First-principles data

Y$_{2}$Sc$_{3}$N$_{5}$ (yttrium scandium nitride) (#71) was studied in GGA-PBE, where its formation energy equals -1.78 eV/atom.

Within PET-MAD-S 1.6 (machine-learned potential), NaYF$_{4}$ (sodium yttrium fluoride) (#166) is found to have a formation energy of -3.97 eV/atom. Experimentally, NaYF4 (alloy, P-6) has a formation enthalpy of -2311 kJ/mol (298 K, oxide melt solution calorimetry).

Within GGA-PBEsol, HfVNiSi$_{2}$ (hafnium vanadium nickel silicide) (#119) is found to have a formation energy of -0.55 eV/atom.

Within GGA-PBE, Nb$_{4}$N$_{5}$ (niobium nitride) (#87) is found to have a formation energy of -1.08 eV/atom.

Within BLYP, NaTaO$_{3}$ (sodium tantalum oxide) (#148) is found to have a formation energy of -2.85 eV/atom. When NaTaO3 (orthorhombic perovskite, Pnma) is measured, the formation enthalpy is -1378 kJ/mol (powder, 298 K, oxide melt solution calorimetry with thermochemical cycle).

W$_{2}$MoSi$_{6}$ (tungsten molybdenum silicide) (#21) was studied in SCAN (remark: doubtful: it includes the strain energy of another functional's geometry), where its formation energy equals -0.28 eV/atom.

CsCl-type IrAl was studied in SevenNet-0 (machine-learned potential), where its formation energy equals -0.95 eV/atom. Experimentally, it has a formation enthalpy of -185 kJ/mol (give or take 0.018, by direct synthesis calorimetry).

Hf$_{2}$Sn$_{2}$Se$_{7}$S (#8) was studied in PBE+D3(BJ), where its formation energy equals -0.88 eV/atom.

Ga2Al2AsSb3 (Cm) was studied in GGA-PBE (remark: doubtful: it includes the strain energy of another functional's geometry), where its formation energy equals -0.20 eV/atom.

Within SevenNet-0 (machine-learned potential), BN (#187) (remark: doubtful: it includes the strain energy of another functional's geometry) is found to have a formation energy of -1.33 eV/atom. Experiment gives BN (hexagonal, P63/mmc) a formation enthalpy of -60.2 kcal/mol (298 K, fluorine combustion calorimetry).

ZrNb$_{3}$B$_{8}$ (zirconium niobium boride) (#191) was studied in GGA-PBE, where its formation energy equals -0.80 eV/atom.

A sheet of NiBr2 (R-3m) (1 layer) was studied in rVV10, where its formation energy equals -0.59 eV/atom.

Within GGA-PBEsol, intermetallic Ta$_{6}$SnPb (#200) is found to have a formation energy of 0.08 eV/atom.

chalcopyrite CuGaTe$_{2}$ was studied in GGA-PBEsol (remark: doubtful: it includes the strain energy of another functional's geometry), where its formation energy equals -0.23 eV/atom. In experiments on CuGaTe2 (I-42d), the formation enthalpy is -168.2 kJ/mol.

α-Si$_{3}$N$_{4}$ (#159) was studied in DFT-LDA, where its formation energy equals -1.44 eV/atom. Experiment gives it a formation enthalpy of -850.9 kJ/mol (α).

Within optB88-vdW, Li2TaNbS6 (R3) is found to have a formation energy of -1.20 eV/atom.